First-principles data

DFT-r2SCAN gives Nb5Ni intermetallic (Cmmm, #65) (at 15 GPa) a lattice constant a of 4.455 Å, a unit cell dimension b of 13.03 Å, a c of 3.225 Å, a ρ of 9.285 g/cm3, an average nearest-neighbour interatomic distance of 2.660 Å and a shortest Ni nearest-neighbour distance of 2.660 Å.
In the lab, NbTe2 (P-3m1) shows a = 3.66 Å (nanostructure). In the lab, unstrained NbTe2 (hexagonal) shows a density of 7.6 g/cm³ (298 K). r²SCAN+D3(BJ) gives 1T-niobium ditelluride (uniaxial strain ∥ [11-20]: +2.25%) a lattice constant a of 3.696 Å, a c of 6.807 Å, a ρ of 7.084 g/cm3, an average nearest-neighbour interatomic distance of 2.794 Å, a shortest Nb nearest-neighbour distance of 2.794 Å and a maximum distance from Nb to its first-shell neighbors of 2.807 Å.